* Ag: GGA-PBE N(E) within ~0.2 eV of E_F 0.275 states/eV per atom, average band velocity magnitude at E_F 13.92 10⁵ m/s, Hill-averaged shear modulus G_H 27.20 GPa, VRH Young's modulus 74.24 GPa, elastic modulus C11 110.8 GPa, elastic modulus C12 81.55 GPa; vs lab value: shear modulus 28 GPa (single crystal), Young's modulus 83 GPa (fcc), C11 124 GPa (fcc, 298 K), C12 93.4 GPa (A1, single crystal, 298 K, adiabatic)
* Mn3CuAs2 in P4mm: GGA-PBEsol N(E) within ~0.2 eV of E_F 0.634 states/eV per atom, spin polarization near E_F -50.55 %, maximum local spin moment 3.066 μB
* CdCuO2 in P-4m2: GGA-PBEsol N(E) within ~0.2 eV of E_F 0.246 states/eV per atom, average band velocity magnitude at E_F 4.798 10⁵ m/s, Hill-averaged shear modulus G_H 30.91 GPa, VRH Young's modulus 85.94 GPa, elastic modulus C11 261.0 GPa, elastic modulus C12 213.1 GPa
* cubic Laves phase LuCo₂ in Fd-3m: LDA N(E) within ~0.2 eV of E_F 1.414 states/eV per atom, spin polarization near E_F -46.10 %, maximum local spin moment 0.940 μB
* MnAs in P63/mmc, started as P63/mmc: GGA-PBEsol N(E) within ~0.2 eV of E_F 0.728 states/eV per atom, average band velocity magnitude at E_F 3.376 10⁵ m/s, spin polarization near E_F -15.87 %, maximum local spin moment 2.410 μB, energy relative to the Pnma phase 95.28 meV/atom; vs lab value: ordered moment 3.3 μB (for Mn, 4 K, neutron diffraction)
* Hf₄CAs₄ in I4/mmm: GGA-PBE (remark: doubtful) N(E) within ~0.2 eV of E_F 0.177 states/eV per atom
* intermetallic NbMo in Cmmm: RPBE N(E) within ~0.2 eV of E_F 0.619 states/eV per atom, average band velocity magnitude at E_F 7.678 10⁵ m/s
* intermetallic Co₃Fe in Pm-3m: SCAN N(E) within ~0.2 eV of E_F 0.593 states/eV per atom, average band velocity magnitude at E_F 4.810 10⁵ m/s, spin polarization near E_F -58.58 %, maximum local spin moment 2.889 μB
* Hg₂SSe in R-3m, on the lattice of Pb2SSe: GGA-PBE N(E) within ~0.2 eV of E_F 0.634 states/eV per atom, average band velocity magnitude at E_F 3.786 10⁵ m/s
* SnTiC2 in R-3m, at 3 GPa: GGA-PBEsol N(E) within ~0.2 eV of E_F 0.209 states/eV per atom, average band velocity magnitude at E_F 5.166 10⁵ m/s
* As₂FeAlS₆ in R3m: GGA-PBEsol N(E) within ~0.2 eV of E_F 0.424 states/eV per atom, spin polarization near E_F -46.84 %, maximum local spin moment 2.058 μB
* ReSSe in P-3m1: r²SCAN+rVV10 N(E) within ~0.2 eV of E_F 0.631 states/eV per atom
* ZrSi₃C₂Ge₂ in R3m: rev-vdW-DF2 N(E) within ~0.2 eV of E_F 0.395 states/eV per atom
* C54 TiGe₂ in Fddd, -2.25% biaxial strain in the (001) plane: LDA N(E) within ~0.2 eV of E_F 0.381 states/eV per atom
* CuO (copper oxide) in P4₂/mmc, +1.2% uniaxial strain along [001]: GGA-PBEsol N(E) within ~0.2 eV of E_F 0.559 states/eV per atom, average band velocity magnitude at E_F 2.973 10⁵ m/s
* TiCrCo2Sb2 in R3m, +1.5% uniaxial strain along [11-20]: GGA-PBEsol N(E) within ~0.2 eV of E_F 0.562 states/eV per atom, spin polarization near E_F 99.92 %, maximum local spin moment 2.448 μB, E_strain 1.921 meV/atom, uniaxial tensile stress (negative in compression) 2.591 GPa
* Ag2In in P63/mmc: GGA-PBE N(E) within ~0.2 eV of E_F 0.259 states/eV per atom
* CoCuGeSi in Pm, +1.6% uniaxial strain along [010], other dimensions held: GGA-PBE N(E) within ~0.2 eV of E_F 0.357 states/eV per atom, E_strain 1.876 meV/atom, uniaxial tensile stress (negative in compression) 2.394 GPa
* inverse Heusler Mn₂CoGe in F-43m, +0.5% uniaxial strain along [001]: SCAN (remark: doubtful) N(E) within ~0.2 eV of E_F 0.439 states/eV per atom, average band velocity magnitude at E_F 2.830 10⁵ m/s, spin polarization near E_F 97.78 %, maximum local spin moment 3.206 μB
* intermetallic RhCuAl₄ in I422, +3.6% uniaxial strain along [001]: GGA-PBE (remark: doubtful) N(E) within ~0.2 eV of E_F 0.381 states/eV per atom
* SnGe₂ (tin germanide) in I4/mmm: GGA-PBE N(E) within ~0.2 eV of E_F 0.539 states/eV per atom, average band velocity magnitude at E_F 11.58 10⁵ m/s, energy relative to the P3m1 phase 190.0 meV/atom
* Li₂H₂PCl in Pm: GGA-PBEsol (remark: doubtful) N(E) within ~0.2 eV of E_F 0.052 states/eV per atom
* intermetallic LiRhAl₂ in Fm-3m, -1% biaxial strain in the (001) plane: GGA-PBEsol N(E) within ~0.2 eV of E_F 0.364 states/eV per atom, average band velocity magnitude at E_F 8.145 10⁵ m/s, E_strain 1.098 meV/atom, mean in-plane normal stress in the tension-positive convention -1.248 GPa
* HfWCSi in R3m, +1% uniaxial strain along [1-100]: WC N(E) within ~0.2 eV of E_F 0.367 states/eV per atom, average band velocity magnitude at E_F 3.865 10⁵ m/s
* intermetallic AuCuSn₂ in P-3m1: LDA (VWN) N(E) within ~0.2 eV of E_F 0.327 states/eV per atom, average band velocity magnitude at E_F 11.46 10⁵ m/s
* Cs₃NbAl₂B₃ (cesium niobium aluminum boride) in P-62m: GGA-PBE N(E) within ~0.2 eV of E_F 1.020 states/eV per atom
* InAs (indium arsenide) in P4/mmm, on the lattice of InSb: vdW-DF-C09 N(E) within ~0.2 eV of E_F 0.557 states/eV per atom
* TaNbAsP in Imm2, +1.5% biaxial strain in the (001) plane, other dimensions held: GGA-PBE (remark: doubtful: the average over energy may be far from the value at the Fermi level itself, and can even change the other way) N(E) within ~0.2 eV of E_F 0.180 states/eV per atom
* GeSn₇ in P-43m, +0.8% uniaxial strain along [110]: SCAN N(E) within ~0.2 eV of E_F 0.080 states/eV per atom, E_strain 0.384 meV/atom, uniaxial tensile stress (negative in compression) 0.483 GPa
* intermetallic PdAuSn₂ in P-3m1: WC N(E) within ~0.2 eV of E_F 0.386 states/eV per atom, average band velocity magnitude at E_F 8.840 10⁵ m/s
* Ti3Co3GeSi2 in P-6: LDA N(E) within ~0.2 eV of E_F 0.767 states/eV per atom
* HgNO₃ in R3m: GGA-PBEsol N(E) within ~0.2 eV of E_F 0.231 states/eV per atom, Hill-averaged shear modulus G_H 5.58 GPa, VRH Young's modulus 15.74 GPa, elastic modulus C11 57.94 GPa, elastic modulus C12 40.23 GPa, elastic modulus C13 18.74 GPa